DFT results

SeTeZr (#164) by LDA → formation energy -1.17 eV atom⁻¹
GaAlN2 (R3m), C substituting for N (next to 1 Al and 3 Ga), 1 in 14 by revPBE+D3(BJ) (remark: doubtful: it includes the strain energy of another functional's geometry) → energy of substitution 4.13 eV
Pt$_3$S$_2$Se$_4$ (#12) by PBEsol → K$_0$ 54 GPa
rock-salt InN (#225) by PBE+D3 (remark: doubtful) → DOS within ~0.4 eV of E$_F$ 0.027 states/eV per atom
ordered Ge$_{1.5}$Sn$_{1.5}$N$_4$ (#174) by AM05 (remark: doubtful: it includes the strain energy of another functional's geometry) → formation energy 0.16 eV atom⁻¹
ordered Hf$_{0.25}$Zr$_{0.25}$Ti$_{0.5}$O$_2$ (#3), neutral titanium vacancy (V$_\text{Ti}$) (site 2 of 2), 24-atom cell by HSE03 (remark: doubtful) → calculated width of the largest electronic gap close to E$_F$ 2.313 eV, calculated energy gap between occupied and unoccupied states 0.712 eV, total spin magnetic moment of the cell 0.000 μ_B, maximum local spin moment 0.629 μ_B
hexagonal Cl$_3$La (#176), neutral interstitial hydrogen atom (H$_\text{i}$), 24-atom cell, La-rich by PET-OMat-S (machine-learned potential) → E$_{form}$ 1.85 eV
Mo$_3$SSe$_5$, isolated sheet by WC (remark: doubtful: it includes the strain energy of another functional's geometry) → mixing enthalpy ΔH$_{mix}$ with respect to MoSe$_2$ and MoS$_2$ in the same 2D structure -0.136 meV per atom
Ti2CoCuSb2 (R3m) by MACE-MPA-0 (machine-learned potential) (remark: without LO-TO splitting) → highest optical phonon frequency at Γ 238 1/cm
AlInO$_3$ (#12) by PBEsol → V/N 11.8 Å^3/atom
Pt2Si3 (P63/mmc), (0001) surface, 6.1 Å film by PET-MAD-S 1.6 (machine-learned potential) → surface energy per unit area 1.24 J m⁻²
In (#139) by optB88-vdW → V/N 28.2 Å^3/atom [measured: volume 26.14 Å³/atom (diffraction)]
ordered PbSe$_{0.8}$Te$_{0.2}$(11-20) surface (#166), 4.4 Å film by PBEsol → calculated energy gap 1.43 eV
ordered HfS$_{1.5}$Se$_{0.5}$ (#156), neutral sulfur-on-selenium antisite defect (S$_\text{Se}$), 24-atom cell by r2SCAN+rVV10 (remark: doubtful) → DOS within ~0.4 eV of E$_F$ 0.090 states/eV per atom
Bi2SeSI2 (Pmc21) by HSE06+D3(BJ) (remark: doubtful: it includes the strain energy of another functional's geometry) → mixing energy relative to BiSI and BiSeI in the Pnma structure 5.038 meV per atom
wurtzite CdO (P63mc), (11-20) surface, 7.3 Å film by PBEsol → E$_{vac}$ − E$_{VBM}$ 5.96 eV
ordered Mg$_{0.25}$Zn$_{0.75}$O (#156), oxygen-site fluorine (F$_\text{O}$) (site 2 of 4), 1 in 16 by PBEsol → cell parameter a 3.265 Å, length of lattice vector c 10.44 Å, average distance from the dopant site to its 4 nearest neighbors 2.152 Å, change in average atomic volume 1.821 %
hexagonal Ge$_2$Sb$_2$Te$_5$ (#164), antimony-site tin (Sn$_\text{Sb}$), 25% Sn by rVV10 → cell parameter a 4.333 Å, length of lattice vector c 17.38 Å, average distance from the dopant site to its 6 nearest neighbors 3.193 Å, change in average atomic volume -0.660 %
ordered Sn$_{0.125}$Si$_{0.375}$Ge$_{0.5}$ (#156), neutral silicon vacancy (V$_\text{Si}$) (site 1 of 6), 48-atom cell, from the pure elements by PBE → E$_{form}$ 2.28 eV
ClCsFH (#46) by LDA (remark: doubtful: it includes the strain energy of another functional's geometry) → formation energy -2.04 eV atom⁻¹
NiO (#166) by vdW-DF-cx → maximum local spin moment 1.272 μ_B [measured: ordered moment 2 μB (rhombohedral, for Ni, neutron diffraction)]
scheelite-type O$_4$SiZr, zirconium-site niobium (Nb$_\text{Zr}$), 1 in 4 by PBE → total spin magnetic moment of the cell 0.999 μ_B, maximum local spin moment 0.779 μ_B
ThCr2Si2-type Ir$_2$Si$_2$Y, silicon-site tin (Sn$_\text{Si}$), 1 in 10 by LDA → DOS within ~0.4 eV of E$_F$ 0.326 states/eV per atom
tetragonal BiOI (P4/nmm), sheet, 1 layer by LDA → m$_e$* 0.18 m_e
O$_2$Sn(100) surface (#87), 5.4 Å film by PBE → E$_{vac}$ − E$_{CBM}$ 6.71 eV [measured: O2Sn (P42/mnm): electron affinity 4.8 eV]
B$_2$Ir$_3$La (#191), neutral boron vacancy (V$_\text{B}$), 36-atom cell by r2SCAN → average outward relaxation of the first-neighbor shell around the defect 0.088 Å, displacement d$_{max}$ of the most displaced host atom 0.149 Å
MoTaTe$_4$ (#187) by rev-vdW-DF2 → cell parameter a 3.606 Å, length of lattice vector c 13.89 Å
CdZn3S4, (11-20) film, about 8 Å thick (on the ordered crystal's own axes) by r2SCAN → E$_{vac}$ − E$_{VBM}$ 6.45 eV
ordered ZnSn$_{0.5}$Ge$_{0.5}$O$_3$ (#146), zinc-site lithium (Li$_\text{Zn}$) (3-fold site), 12.5% Li by LDA → cell parameter a 5.111 Å, length of lattice vector c 13.64 Å, average distance from the dopant site to its 3 nearest neighbors 1.955 Å, change in average atomic volume -0.599 %
ordered Ga$_{0.5}$Al$_{0.5}$P (#160), neutral gallium vacancy (V$_\text{Ga}$), under +4.5% of biaxial strain in the (0001) plane ({111} on the underlying cubic axes), 28-atom cell, from the pure elements by SevenNet-0 (machine-learned potential) → E$_{form}$ 3.26 eV
PdPt$_3$S$_4$ (#69) by r2SCAN → D$_{calc}$ 9.091 g/cm³, ⟨d$_{NN}$⟩ 2.322 Å, cell parameter a 6.991 Å, b 6.991 Å, length of lattice vector c 12.26 Å, average nearest-neighbor distance around Pt (CN = 4) 2.321 Å
half-Heusler NiMnSb (F-43m), (110) surface, 4.2 Å film by PBE → work function Φ 4.36 eV